Computed values

Crystal, Symmetry, Case, Functional, Remark, Result, experimental value
InAl3O6 (indium aluminum oxide), "R-3, #148", -, DFT (PBE), -, C33 357.1 GPa; C44 85.51 GPa, -
Na2Be2O3 (sodium beryllium oxide), "P21/c, #14", strained +3.38% in shear between [001] and [010], CHGNet 0.3.0 (machine-learned potential), -, lowest ω_opt(Γ) (< 0 if imaginary) 102.3 cm^-1, -
LuSiGeTaO8, "I-4m2, #119", -, r2SCAN meta-GGA, -, computed band-gap energy 3.86 eV, -
Hg2SnSe2Te, "P3m1, #156", -, DFT-LDA, -, E_f -0.20 eV atom⁻¹, -
Mg2AsCl, R3m, -, DFT (PBE), -, computed band-gap energy 0.00 eV, -
hcp Fe, "P63/mmc, #194", 6 GPa, DFT-LDA, -, density of electronic states g(E) within roughly 0.2 eV on either side of the Fermi level 1.126 states/eV per atom; Fermi-surface average of v_F 3.882 10⁵ m/s, -
PbZrO3 (lead zirconium oxide), "Amm2, #38", 3 GPa, DFT (PBEsol), -, atomic volume 14.2 A^3/atom, PbZrO3 (Amm2) at ambient pressure: volume = 14.36 Å³/atom (diffraction)
YSc2InN4 (yttrium scandium indium nitride), "P2/m, #10", strained +3% in shear between [100] and [010], PET-OMat-S (machine-learned potential), -, ΔE vs. the undeformed cell 4.185 meV/atom; τ 3.508 GPa, -
GeSi7, Amm2, -, r2SCAN meta-GGA, -, computed smallest valence-to-conduction band gap at the same k-point 0.854 eV, -
MgZnO2, P3m1, P3m1 order with 25% unlike pairs, DFT (PBE), -, atomic volume 12.3 A^3/atom, -
Cu4NH, "P-43m, #215", cell parameters taken from Cu4NF, SevenNet-l3i5 (machine-learned potential), -, lowest ω_opt(Γ) (< 0 if imaginary) -73.22 cm^-1, -
GaAlO3 (gallium aluminum oxide), "R32, #155", "R32 ordering, 75% unlike pairs", MACE-MPA-0 (machine-learned potential), -, total energy with respect to the R3c-ordered phase 3.314 meV/atom, -
chalcopyrite InLiS2, "I-42d, #122", -, DFT (PBEsol), -, E_f -0.95 eV atom⁻¹, -
Mo2S3Se, -, sheet, HSEsol, -, computed smallest valence-to-conduction band gap at the same k-point 2.246 eV, -
Pb2SnMg2S5 (lead tin magnesium sulfide), "R3m, #160", -, DFT (PBEsol), doubtful: the gap is so narrow that the bands may be inverted, harmonic average of the effective mass of holes over crystal directions 0.273 m0, -
NiSi, Pmmn, "+3.6% biaxial strain in the (010) plane, other dimensions held", DFT (PBEsol), -, average distance from each atom to its closest neighbor 2.401 Å; shortest Ni nearest-neighbour distance 2.401 Å; maximum distance from Ni to its first-shell neighbors 2.430 Å, -
NiAs-type CrSb, -, ISPIN = 1, DFT (PBE), doubtful: it includes the strain energy of another functional's geometry, energy relative to the FM-initialized state 537.5 meV per Cr atom, -
MgCdPb2O6 (magnesium cadmium lead oxide), "R3, #146", -, r2SCAN meta-GGA, -, harmonic average of the effective mass of holes over crystal directions 2.462 m0, -
InGaN2 (indium gallium nitride), "P3m1, #156", -, SCAN, doubtful: it includes the strain energy of another functional's geometry, E_f -0.25 eV atom⁻¹, -
wurtzite-derived ZnSiN2, -, -, PBE0@PBE, -, computed band-gap energy 5.37 eV, -
MoGeO4, "I-4m2, #119", 6 GPa, SevenNet-0+D3(BJ) (machine-learned potential), without LO-TO splitting, highest Γ-point phonon frequency 649 cm^-1, -
Ga6ZnSiN8, "P-42m, #111", strained +2.4% in shear between [110] and [001], PET-OMat-S (machine-learned potential), -, ΔE vs. the undeformed cell 2.976 meV/atom; τ 3.448 GPa, -
Pb2RuTaO6 (lead ruthenium tantalum oxide), "P4/mmm, #123", -, MACE-MPA-0 (machine-learned potential), -, atomic volume 13.4 A^3/atom, -
CsScHf2O6 (cesium scandium hafnium oxide), "Amm2, #38", -, DFT (PBE), -, harmonic average of the effective mass of holes over crystal directions 1.909 m0, -